tetragonal As2 Si1 Sr1 (space group I-42d, tetragonal) | r2SCAN meta-GGA | mean atomic volume: 25.5 A^3/atom
tetragonal Ag1 Ti3 (space group P4/mmm, tetragonal) | MACE-MPA-0 (machine-learned potential) (remark: without LO-TO splitting) | maximum zone-center phonon frequency (no LO-TO splitting): 235 cm^-1
triclinic Hf1 Mo1 O6 W1 (space group P1, triclinic) | optPBE-vdW (remark: not the ground state) | ΔEf: -2.21 eV per atom
tetragonal antiperovskite Li₂HOCl | rVV10 (remark: without LO-TO splitting) | maximum zone-center phonon frequency (no LO-TO splitting): 3644 cm^-1
tetragonal Cu1 F2 O2 Pb2 (space group I4/mmm, tetragonal) | vdW-DF2 | mean atomic volume: 16.0 A^3/atom
trigonal B5 Ga1 P6 (space group P31m, trigonal) | PBEsol+D3 | CBM effective mass: 0.30 m₀
AgCd2InS4 (space group I-42m), at 6 GPa | HSE06 hybrid DFT (remark: without LO-TO splitting) | maximum zone-center phonon frequency (no LO-TO splitting): 348 cm^-1
rhombohedral Ag3 Au1 Te2 (space group R32, rhombohedral) | r2SCAN meta-GGA | mean atomic volume: 29.1 A^3/atom [experimental value: Ag3 Au1 Te2 (I4132): volume 23.37 Å³/atom (diffraction)]
chalcopyrite cadmium silicon phosphide, -0.5% biaxial strain parallel to (001) | DFT (PBEsol) | lowest zone-centre optic mode frequency (negative when imaginary): 63.49 cm^-1 | mean κ_lat (T = 300 K): 12.77 W/(m·K) | lattice contribution to the thermal conductivity normal to the c axis at 300 K: 13.15 W/(m·K) | lattice thermal conductivity in the c direction at 300 K: 12.01 W/(m·K) | isotropic average of the lattice thermal conductivity tensor at 300 K in the absence of isotopic disorder: 13.16 W/(m·K) [experimental value: unstrained CdSiP2 (I-42d): thermal conductivity 13.6 W/(m K) (295 K); unstrained CdSiP2 (chalcopyrite, I-42d): thermal conductivity 13.6 W/(m K) (single crystal)]
tetragonal Ba4 Bi1 O1 Sb1 (space group I4mm, tetragonal) | TASK | mh* (harmonic average over directions): 0.380 m₀
SiGe3 (space group I-42d) | r2SCAN meta-GGA | mean atomic volume: 22.0 A^3/atom
L10 iron platinum | r2SCAN-L | density of states N(E) averaged over approximately EF ± 0.2 eV: 0.651 states/eV per atom | Fermi velocity averaged over the Fermi surface: 5.129 10⁵ m/s | spin polarization near the Fermi level: -45.34 % | maximum local spin moment: 3.025 Bohr magnetons [experimental value: ordered moment 2.8 μB (for Fe, by neutron diffraction, on a bulk sample)]
rhombohedral Pb3 S1 Te3 Zn1 (space group R3m, rhombohedral) | PET-MAD-S 1.6 (machine-learned potential) (remark: doubtful: this method may have relaxed the cell to another structure than the given one; without LO-TO splitting) | maximum zone-center phonon frequency (no LO-TO splitting): 198 cm^-1
NaTlFe2Se4 (space group C2), on the lattice of NaTlFe2S4 | r2SCAN meta-GGA (remark: doubtful: it relaxed to a cell whose proportions differ from the given one's by over 8%; without LO-TO splitting) | maximum zone-center phonon frequency (no LO-TO splitting): 325 cm^-1
monoclinic Nb2 Pt1 Ta2 (space group Cm, monoclinic), +3.6% uniaxial strain parallel to [010] | HISS | density of states N(E) averaged over approximately EF ± 0.2 eV: 0.571 states/eV per atom | total energy per atom referenced to zero strain: 11.42 meV per atom | uniaxial normal stress (compression negative): 6.027 GPa
orthorhombic Ir5 Re1 (space group Cmmm, orthorhombic) | HSE06 hybrid DFT | mean atomic volume: 14.1 A^3/atom
tetragonal Ba1 N2 Si1 (space group I-42d, tetragonal), +0.8% biaxial strain parallel to (110) | HSE06 hybrid DFT | calculated min. direct gap: 3.658 eV | total energy per atom referenced to zero strain: 0.890 meV per atom | half-trace of the in-plane stress tensor (compression negative): 1.234 GPa [experimental value: unstrained Ba1 N2 Si1 (Cmce): optical gap 4.1 eV (roughly, at an unstated temperature)]
rhombohedral ordered Mg₀.₂₅Zn₀.₇₅S₀.₅Se₀.₅ (space group R3m, rhombohedral) | r2SCAN meta-GGA | mean atomic volume: 21.9 A^3/atom
trigonal Pd1 Se8 Sr1 V2 (space group P-3, trigonal) | LDA+U | lowest zone-centre optic mode frequency (negative when imaginary): 33.01 cm^-1
cubic tin disulfide (space group Pa-3, cubic) | OFR2 | calculated energy band gap: 0.21 eV [experimental value: SnS2 (hexagonal, P-3m1): band gap 2.3 eV]
HfTiMnAu (space group P4mm) | PET-OMat-S (machine-learned potential) | GH: 40.81 GPa | Young's modulus (Voigt–Reuss–Hill average): 112.1 GPa | elastic constant C11: 236.1 GPa | elastic constant C12: 80.35 GPa | elastic constant C13: 125.9 GPa | elastic constant C33: 197.3 GPa
rhombohedral Cl6 In1 K1 Rb2 (space group R-3, rhombohedral) | DFT (PBEsol) | calculated energy band gap: 3.75 eV
cubic As1 Ba2 Lu1 O6 (space group Fm-3m, cubic) | r2SCAN meta-GGA (remark: doubtful: two programs disagree under PBEsol) | calculated min. direct gap: 3.804 eV
Ga2Al3P3N2 (space group R3m) | HSE03+SOC (remark: doubtful: the gap is so narrow that the bands may be crossed or inverted) | calculated energy band gap: 0.12 eV
orthorhombic Ba2 Bi1 Ca1 Na3 P2 (space group Amm2, orthorhombic) | PET-MAD-S 1.6 (machine-learned potential) (remark: without LO-TO splitting) | maximum zone-center phonon frequency (no LO-TO splitting): 223 cm^-1
monoclinic ordered Ba₀.₅Ca₀.₅S₂ (space group P2/c, monoclinic) | DFT (PBEsol) | transverse acoustic velocity vT in polycrystalline form: 2.225 km/s | Debye temperature ΘD from the average sound velocity: 252.8 K
cubic Ca6 Se8 Zr1 (space group Fm-3m, cubic) | r2SCAN meta-GGA | mean atomic volume: 27.2 A^3/atom
baddeleyite-type titanium dioxide (space group P2₁/c, monoclinic), (001) plane strained biaxially by +3%, remaining dimensions unchanged | B3PW91 | calculated min. direct gap: 4.218 eV [experimental value: unstrained TiO2 (anatase, I41/amd): smallest direct gap 3.98 eV (experiment quoted from earlier work)]
orthorhombic ordered NbW₀.₅Mo₁.₅ (space group Cmm2, orthorhombic) | r2SCAN meta-GGA | a-axis lattice constant: 3.188 angstrom | b lattice parameter: 4.534 angstrom | length of lattice vector c: 13.61 angstrom | mass density: 11.10 g/cm³ | average distance from each atom to its closest neighbor: 2.728 angstrom
tetragonal Pt2 Sc1 Ti1 (space group P4/mmm, tetragonal) | HSE06 hybrid DFT | density of states N(E) averaged over approximately EF ± 0.2 eV: 0.469 states/eV per atom | Fermi velocity averaged over the Fermi surface: 5.784 10⁵ m/s
Au5Ni (space group P4/mmm) | HISS | density of states N(E) averaged over approximately EF ± 0.2 eV: 0.244 states/eV per atom | GH: 35.76 GPa | Young's modulus (Voigt–Reuss–Hill average): 99.65 GPa | elastic constant C11: 199.0 GPa | elastic constant C12: 118.7 GPa | elastic constant C13: 146.4 GPa
rhombohedral Cd1 F6 Ga1 (space group R-3, rhombohedral) | PET-MAD-S 1.6 (machine-learned potential) | GH: 19.53 GPa | Young's modulus (Voigt–Reuss–Hill average): 45.45 GPa | elastic constant C11: 43.15 GPa | elastic constant C12: -3.27 GPa | elastic constant C13: 20.56 GPa | elastic constant C33: 64.02 GPa